DFT results

crystal, symmetry, case, theory, remark, result, measured
Hf4Al2CN, "P-3m1, no. 164", +1% biaxial strain in the (0001) plane, DFT (PBEsol), -, atomic volume 16.0 Å^3/atom, -
ordered Mg0.25Cd0.25Zn0.5O, "Pm, no. 6", -1.6% biaxial strain in the (001) plane, HSE06@PBE, -, computed energy band gap 2.26 eV, -
SrFe2PbO6, "P4/mmm, no. 123", at 8 GPa, DFT-LDA, doubtful, magnetic moment per atom 0.58 μB per atom, -
Ru3Ir5, Amm2, +2.4% biaxial strain in the (001) plane, DFT-LDA, -, computed energy band gap 0.00 eV, -
zinc-blende GaAs, F-43m, +2% biaxial strain in the (110) plane, MACE-MPA-0 (machine-learned potential), without LO-TO splitting, highest phonon wavenumber at q = 0 (without LO–TO splitting) 240 cm-1, "unstrained GaAs (F-43m): highest zone-centre phonon 269.1 cm⁻¹ (polycrystal, 295 K, micro-Raman)"
SrTiO3 (strontium titanate), "P4mm, no. 99", at 3 GPa, rigid-ion Morse (force field), -, atomic volume 11.9 Å^3/atom, SrTiO3 (Pm-3m) at ambient pressure: volume 11.91 Å³/atom (diffraction)
Li4Cd2CS2, "P4/mmm, no. 123", at 1.5 GPa, DFT (PBE), -, atomic volume 15.3 Å^3/atom, -
Pt2Co3Ni3, "P4mm, no. 99", -, EAM (force field), -, softest optical mode frequency at q = 0 (negative if unstable) 91.63 cm-1, -
CsAu3Se2, "P-3m1, no. 164", -2.25% biaxial strain in the (10-10) plane, r2SCAN meta-GGA, without LO-TO splitting, highest phonon wavenumber at q = 0 (without LO–TO splitting) 240 cm-1, -
Mo2Al2Cu, "I4mm, no. 107", -, r2SCAN meta-GGA, -, DOS near E_F (about ±0.2 eV) 0.578 states/eV per atom, -
WO3, P4/nmm, -, r²SCAN+rVV10, -, ΔE (vs. P-421m phase) 8.53 meV atom⁻¹, -
InGaAlN3, P3m1, -, DFT (PBEsol), -, computed energy band gap 0.78 eV, -
HfMoS4, -, "two-dimensional crystal, +2.25% biaxial strain in its plane", DFT (PBEsol), -, work function φ 6.25 eV, -
CoPtPdNi, Pmmm, -, DFT (PBEsol), -, softest optical mode frequency at q = 0 (negative if unstable) 131.1 cm-1, -
PbZnSeTe, R3m, -, DFT-LDA, doubtful: the cell is unstable against strain in DFT, C11 51.43 GPa; C12 34.66 GPa; C13 30.72 GPa; C33 58.88 GPa; C44 -19.83 GPa, -
Na2PtCl6, "Fm-3m, no. 225", -, DFT (PBEsol), without LO-TO splitting, highest phonon wavenumber at q = 0 (without LO–TO splitting) 360 cm-1, -